First-principles data

crystal; symmetry; case; method; result; measured
monoclinic silver(I) cyanate; P21/m, #11; -; r²SCAN+rVV10; magnetization M 0.00 Bohr magnetons per atom; -
cubic yttrium hexaboride; Pm-3m, #221; -; GGA-PBEsol; magnetization M 0.00 Bohr magnetons per atom; -
tetragonal Cs4BaAs2; P42/mcm, #132; -; HSE; theoretical minimum vertical gap between the valence and conduction bands 1.09 eV; -
hexagonal KSnAs; P63mc, #186; -; r²SCAN+rVV10; average volume per atom 31.3 Å³ per atom; volume = 31.13 Å³/atom (diffraction)
monoclinic RbSbO2; C2/c, #15; temperature: 300; r²SCAN; "largest principal value of the r2SCAN BTE lattice thermal conductivity tensor at 300 K 3.24 W/(m K); r2SCAN-BTE orientationally averaged lattice thermal conductivity at 300 K in the isotopically pure limit 1.79 W/(m K); proportion of heat-carrying phonon scattering due to four-phonon interactions in an r2SCAN BTE calculation at 300 K 18 %; thermal-conductivity-weighted median phonon mean free path at 300 K from r2SCAN BTE calculations 11.8 nm"; -
LiSbS2; I41/amd; -; HSE; theoretical bandgap energy 0.00 eV; -
rhombohedral Ca2ZrTiO6; R3, #146; -; an optimally tuned hybrid with spin-orbit coupling; theoretical bandgap energy 5.56 eV; -
triclinic Na3CaW4O7N5; P1, #1; -; r²SCAN+rVV10; "wavenumber of the softest optical phonon 66 cm^-1; ω_max(Γ) with LO–TO splitting 1087 cm^-1; combined spectral width of the hyperbolic regions 663 cm^-1; lowest polar phonon frequency 66 cm^-1"; -
cubic strontium dinitrate; Pa-3, #205; -; r²SCAN+rVV10; "pressure coefficient of the mean refractive index 11.60 10⁻³ per GPa; maximum stress-optic constant C 18.41 per TPa; highest AO figure of merit for longitudinal acoustic waves 6.60 10⁻¹⁵ s³/kg; max. Brillouin FOM (n⁷p²/ρv) 178.9 10⁻⁹ m² s/kg"; -
cubic ZrTiTc2; Fm-3m, #225; -; isotropic Eliashberg theory in r²SCAN; isotropic Migdal–Eliashberg critical temperature 0.9 K; -
monoclinic CsTa(PO4)2; C2/m, #12; -; r²SCAN; average volume per atom 16.9 Å³ per atom; -
tetragonal HfTiTeSe; P4mm, #99; -; the learned potential PET-MAD, at its own relaxed structure and not DFT's; "equilibrium volume predicted by a machine-learned interatomic potential 22.16 Å³ per atom; MLIP formation energy (MLIP-relaxed structures) -1.060 eV per atom; ΔE_MLIP vs. competing phases (all phases MLIP-relaxed) 3 meV per atom"; -